Calculated properties

B-V$_2$O$_5$ / r2SCAN / atomic volume: 10.2 Å³ per atom [experimental value: V2O5 (Pmmn): volume = 12.91 Å³/atom (diffraction)]